DFT results

We ran HSEsol on a 2D form of monoclinic thallium indium sulfide (Tl5InS4) (space group C2/m, No. 12) (2 monolayers) and found that its valence band maximum below the vacuum level is 4.91 eV.

When a 2D form of trigonal Nb3TeCl7 (space group P-3m1, No. 164) (2 monolayers) is calculated with r2SCAN+D3(BJ) (remark: doubtful: the result may have an error that comes from the set-up or the analysis), the electron band mass is 2.23 mₑ.

When bulk AgFeO2 (3-layer polytype, R-3m) is measured, the optical gap is 1.82 eV (powder, diffuse reflectance). We ran DFT-HSE06 on the (001) surface plane of monoclinic silver iron oxide (AgFeO2) (space group C2/c, No. 15) (7.4 Å slab) (remark: doubtful) and found that its calculated band gap is 2.24 eV.

We ran DFT-r2SCAN on a neutral vacancy on the Sn sublattice (site 1 of 3) in hexagonal intermetallic LaTa6Sn6 (space group P6/mmm, No. 191) (26-atom supercell, elemental reference states) and found that its formation energy is 4.04 eV.

When a (001)-oriented film of intermetallic Fe3Pt2 (~9 Å thick ({100} of the parent cubic lattice), outermost Fe replaced by Ru) is calculated with MVS, the average DOS within approximately ±0.2 eV of the Fermi level is 0.734 states/eV per atom, the spin polarization near the Fermi level is -18.70 % and the highest spin moment of any atom is 3.229 μ_B.

We ran SOGGA11 on tetragonal intermetallic Zr4CoAg (space group P4/mcc, No. 124) and found that its calculated highest occupied to lowest unoccupied eigenvalue gap is 0.000 eV.

We ran DFT-PBEsol on tetragonal strontium ruthenium nickel silicide (Sr2RuNiSi2) (space group P-4m2, No. 115) and found that its B0 is 38 GPa.

We ran DFT-HSE06 on a substitutional Pt impurity at the Ir site in monoclinic copper iridium sulfide (CuIrS2) (space group P2_1/m, No. 11) (1 in every 8 substituted) (remark: doubtful) and found that its substitution energy is 1.33 eV.